Calculated properties

| formula | symmetry | case | method | remark | result | experimental value |
|---|---|---|---|---|---|---|
| alpha-GeSe | Pnma | sheet, 1 layer | HSE06 | - | EA 3.20 eV | GeSe (Pnma): electron affinity = 4.27 eV (ionisation energy less the band gap) |
| ordered SnS$_{1.5}$Se$_{0.5}$ | Imm2 | neutral Sn vacancy (next to 5 S and 1 Se), relative to the pure elements, supercell of 24 atoms | PBEsol+D3(BJ) | doubtful: it includes the strain energy of another functional's geometry | defect formation energy 3.50 eV | - |
| ordered Mg$_{0.5}$Zn$_{0.5}$Ge$_{0.5}$Si$_{0.5}$O$_{3}$ | R3 | - | rigid-ion Morse (force field) | - | cell volume per atom 9.5 Å3/atom | - |
| Cd (cadmium) | Fm$\bar{3}$m | (0 0 1) surface plane, film thickness 13.5 Å | PBE | - | vacuum work function 4.17 eV | Cd (P63/mmc): work function = 4.1 eV (average value) |
| CaTi$_{4}$P$_{6}$O$_{24}$ | R$\bar{3}$ | neutral Ti vacancy (site 1 of 2), 35-atom supercell | PBEsol | - | average outward displacement of the defect's nearest neighbors 0.162 Å; max. displacement of host atoms 0.515 Å | - |
| Zr2SSe3 | Cm | neutral Se-on-S antisite, 36-atom cell, from the pure elements | r2SCAN+D3(BJ) | - | defect formation energy 0.43 eV | - |
| HfWN | P31m | neutral Hf antisite on the W site, relative to the pure elements, supercell of 27 atoms | rSCAN | doubtful: it includes the strain energy of another functional's geometry | defect formation energy -1.66 eV | - |
| ordered In$_{0.6}$Ga$_{0.2}$Al$_{0.2}$P$_{0.2}$As$_{0.8}$ | Cm | - | r2SCAN | - | electron effective mass m* 0.06 m0 | - |
| L12 LaSn3 | Pm-3m | - | PBE | - | incompressibility 54 GPa | bulk modulus = 51.5 GPa (295 K, from elastic constants of the neutron phonon dispersion) |
| Se (selenium) | P3$_{1}$21 | - | LDA | - | a-axis lattice constant 3.944 Å; lattice parameter c 5.136 Å | a = 4.364 Å (300 K) |
| ordered In$_{0.5}$Ga$_{0.5}$Sb | Cm | - | PET-OMat-S (machine-learned potential) | - | frequency of the lowest Γ-point optical mode (negative values denote imaginary frequencies) 36.63 1/cm | - |
| InAl$_{5}$N$_{6}$ | P3m1 | substitutional C on the N site (site 4 of 6), dopant: C, 16.7% | HSE06 | - | calculated maximum bandgap in the neighbourhood of the Fermi energy 1.042 eV; calculated energy separation between the highest filled and lowest empty states 0.000 eV | - |